PBEsol run on elpasolite Cs2NaScBr6 finished: mean atomic volume = 33 Å³/atom
OFR2 run on Zr5Zn (space group P-62m) finished: mean atomic volume = 21 Å³/atom
HISS+SOC run on wurtzite cadmium monoxide finished: mean atomic volume = 16 Å³/atom; vs lab value: CdO (Fm-3m): volume 12.94 Å³/atom (diffraction)
OFR2 run on YNi2Si2 (space group I4/mmm, No. 139), -1% biaxial strain in the (110) plane finished: mean atomic volume = 14 Å³/atom; vs lab value: unstrained YNi2Si2 (I4/mmm): volume 14.97 Å³/atom (diffraction)